Computed values

In the lab, bulk ZnO (phase not stated) shows a band gap of 3.4 eV (Zn-excess phosphor). With PW91, we obtain for the (001) surface of rock-salt ZnO [Fm-3m] (14.9 Å film) a calculated band gap of 0.87 eV.
With GGA-PBE, we obtain for the P_Se defect in hexagonal WMoSe2Te2 [P-6m2, no. 187] (x_P = 12.5%) (remark: doubtful) a net spin moment of the cell of 0.000 μB and a largest spin moment on one atom of 0.000 μB.
With rigid-ion Morse (force field), we obtain for cubic Ba2ZrTiO6 [Fm-3m, no. 225] a shear modulus (Hill average) of 89.40 GPa, a Young's modulus (Hill average) of 228.1 GPa, an energy of mixing from BaZrO3 and BaTiO3 in the Pm-3m structure of -9.633 meV/atom, a Poisson's ratio (Hill average) of 0.276, a longitudinal speed of sound in a polycrystal of 6.840 km/s and a transverse speed of sound in a polycrystal of 3.805 km/s.
Calculations on PbCd5Se3S2Te [Cm] with GGA-PBEsol yield a hole mass (harmonic mean over directions) of 0.649 m_e and an energy of mixing from PbCd5Se5Te and PbCd5S5Te in the Cm structure of 5.881 meV/atom.
With GGA-PBEsol, we obtain for the neutral Li_i defect in tetragonal GeSi2N4 [I-42d, no. 122] (28-atom supercell, elemental reference states) (remark: doubtful: it includes the strain energy of another functional's geometry) a defect formation energy of 3.20 eV.
With PBE0@PBE, we obtain for the (001) facet of cubic CsO4Cl [F-43m, no. 216] (12.1 Å thick) an electron affinity of 0.68 eV.
Experimentally, Bi2Te3 (R-3m) has an ionisation energy of 5.3 eV (photoemission threshold). With DFT-LDA, we obtain for an ultrathin sheet of rhombohedral Bi2Te3 [R-3m, no. 166] (2 monolayers) an ionization potential of 5.20 eV.
Calculations on an ultrathin sheet of monoclinic AgCrP2Se6 [C2, no. 5] (1L nanosheet) with rev-vdW-DF2 yield a mean electron mass of 0.51 electron masses.
With PET-OMAD-S (machine-learned potential), we obtain for the (10-10) facet of trigonal Ti3Ta3Ru4Cu2 [P-3m1, no. 164] (11.4 Å thick) a surface energy of 2.30 J/m².
With DFT-LDA, we obtain for VNbO4 [Pmma] a net moment of 0.31 μB per atom.
With GGA-PBE, we obtain for the Sn_P defect (site 1 of 2) in monoclinic Ga2AlN2P [Cm, no. 8] (1/6 substitution) a calculated gap between filled and empty levels of 0.000 eV.
As measured, KNiF3 (Pm-3m) has an ordered moment of 2.2 μB (cubic, for Ni, 4.2 K). With SCAN, we obtain for cubic perovskite KNiF3 a largest spin moment on one atom of 1.705 μB.
With GGA-PBEsol, we obtain for the neutral V_Ti defect in C54 TiSi2 [Fddd, no. 70] (36 atoms/cell) a mean outward shift of the defect site's first shell of neighbours of -0.042 Å and a largest shift of a host atom of 0.129 Å.
With GGA-PBE, we obtain for the (0001) surface of alpha-quartz GeO2 [P3221] (7.7 Å film) an ionization potential of 8.21 eV.
With PBE0@PBE, we obtain for a (100) film of GeSiN2O (about 10 Å thick (on the ordered crystal's own axes), with P for the outermost N) an ionization potential of 6.72 eV.
With MACE-MPA-0 (machine-learned potential), we obtain for orthorhombic ScVGe4 [F222, no. 22] an energy of formation of -0.27 eV per atom.
Experimentally, VO2 (P42/mnm) has a formation enthalpy of -713 kJ/mol (tetragonal). With r²SCAN, we obtain for rutile VO2 [P42/mnm, no. 136] (remark: doubtful: it includes the strain energy of another functional's geometry) an energy of formation of -2.55 eV per atom.
With TPSS, we obtain for the neutral Ge_i defect in rhombohedral Mg2TiGeO6 [R3, no. 146] (40-atom supercell, elemental reference states) (remark: doubtful: it includes the strain energy of another functional's geometry) a defect formation energy of 5.87 eV.
With WC, we obtain for the (11-20) facet of trigonal Si3GeSn2 [P3m1, no. 156] (H-terminated 6.1 Å slab) an electron affinity of 3.27 eV.
Calculations on the (110) surface of CdZnTe2 [I-42d] (11.1 Å film) with PET-OMat-S (machine-learned potential) yield a surface energy of 0.22 J/m².
Calculations on rhombohedral MgCuO3 [R-3, no. 148] with r²SCAN yield a volume of 9.7 Å³ per atom.
With optB88-vdW, we obtain for the (11-20) facet of trigonal CSi3 [P3m1, no. 156] (10.1 Å thick) a calculated band gap of 0.00 eV.
In the lab, SrSi2 (I41/amd) shows a formation enthalpy of -120.9 kJ/mol (298 K, Knudsen effusion mass spectrometry and weight loss). With revTPSS, we obtain for cubic SrSi2 [P4332, no. 212] (remark: doubtful: it includes the strain energy of another functional's geometry) an energy of formation of -0.44 eV per atom.
Experimentally, NaTaO3 (Pnma) has a density of 7.127 g/cm³ (single crystal). With GGA-PBE, we obtain for NaTaO3 [Cmcm] a lattice constant a of 7.182 Å, a lattice constant b of 8.342 Å, a lattice constant c of 5.734 Å, a density of 4.871 g/cm³, a mean distance to the nearest neighbour of 1.977 Å and a shortest distance between two atoms of 1.799 Å.
With rSCAN, we obtain for the (001) facet of tetragonal Li2PtF6 [P42/mnm, no. 136] (18.3 Å thick) an electron affinity of 4.68 eV.
Calculations on the Zn_Ga defect in CuAu-ordered Ga2SbAs [P-4m2, no. 115] (1/16 substitution) with GGA-PBE (remark: doubtful) yield a substitution energy of 0.34 eV.
With r²SCAN, we obtain for the (100) facet of tetragonal CaHfO2Te [I4mm, no. 107] (3.8 Å thick) an ionization potential of 4.53 eV.
Calculations on a (010) film of FeNiB (about 8 Å thick ({100} on the underlying tetragonal axes)) with GGA-PBE yield a calculated band gap of 0.00 eV.
With GGA-PBEsol, we obtain for the (11-20) facet of hexagonal Ca4Sb2Se [P-6m2, no. 187] (12.4 Å thick) an ionization potential of 3.65 eV.
With GGA-PBEsol, we obtain for the (100) facet of tetragonal MoO2 (6.9 Å thick) a mean distance to the nearest neighbour of 1.918 Å, a distance between the film's outermost nuclei of 6.586 Å and a shortest distance between two atoms of 1.874 Å.
Calculations on the neutral V_Ga defect (next to 3 N) in trigonal Ga4N2PAs [P3m1, no. 156] (32 atoms/cell) with PBE+D3(BJ) yield a density of states within about 0.4 eV of the Fermi level of 0.229 states/eV per atom.
With PBE+D3, we obtain for monoclinic CaMg3Cl8 [C2/m, no. 12] (remark: doubtful: it includes the strain energy of another functional's geometry) an energy of mixing from MgCl2 and CaCl2 in the P-3m1 structure of 20.01 meV/atom.